We ran GGA-PBEsol on Li2ZnGe [F-43m] and found that its formation enthalpy is -0.3 eV/atom.
When a neutral Ge vacancy in SnGeO4 [Cmmm] (24-atom cell) is calculated with GGA-PBE, the total spin moment ms of the cell is 3.994 μB and the largest single-site spin moment (m_max) is 0.472 μB.
We ran r2SCAN+rVV10 on the (001) surface of rutile GeO2 [P42/mnm] (8.7 Å film) and found that its CBM depth below vacuum is 6.5 eV.
We ran GGA-PBEsol on ordered In0.4Ga0.6As [C2] and found that its mean atomic volume is 25 Å³/atom.
We ran r2SCAN+D3(BJ) on an In substitutional on Ag (next to 9 Ag and 3 Al) in Ag4Al [R-3m] (x_In = 25%) and found that its D(E) averaged from about 0.4 eV below to about 0.4 eV above EF is 0.283 states/eV per atom.
When the (001) surface of diamond cubic Si [Fd-3m] (6.8 Å film, hydrogen-capped) is calculated with GGA-PBEsol, the CBM depth below vacuum is 3.7 eV.
As measured, Rb2S3 (Cmc21) has a = 7.513, b = 10.375, c = 7.769 Å (diffraction, on the paper's own axes) and a density of 2.68 g/cm³. When Rb2S3 [Cmc2_1] is calculated with GGA-PBEsol, the lattice constant a is 7.330 Å, the lattice parameter b is 10.42 Å, the length of lattice vector c is 7.541 Å, the density is 3.079 g/cc, the average nearest-neighbour interatomic distance is 2.551 Å and the shortest interatomic contact is 2.092 Å.
We ran r²SCAN on the (111) surface of Pt3Hg [Pm-3m] (11.6 Å film) and found that its average nearest-neighbour interatomic distance is 2.811 Å, its slab thickness d between the centres of the outermost atoms is 10.07 Å and its shortest interatomic contact is 2.790 Å.
When the (110) surface of TiVSi4 [F222] (4.0 Å thick film) is calculated with SevenNet-0 (machine-learned potential), the E_surf is 1.6 J/m^2.
We ran r²SCAN on a neutral La vacancy in LaIr2 [Fd-3m] (24-atom cell, Ir-rich) (remark: doubtful: it includes the strain energy of another functional's geometry) and found that its E_f is 0.9 eV.
We ran GGA-PBE on the (110) surface of Y2PtZn [P4/mmm] (12.6 Å thick film) and found that its average nearest-neighbour interatomic distance is 2.958 Å, its slab thickness d between the centres of the outermost atoms is 10.03 Å and its shortest interatomic contact is 2.855 Å.
When an As substitutional on Se (site 2 of 3) in ordered GaTe0.25Se0.75 [P3m1] (x_As = 16.7%) is calculated with PBE+D3(BJ) (remark: doubtful), the total spin moment ms of the cell is 0.110 μB and the largest single-site spin moment (m_max) is 0.047 μB.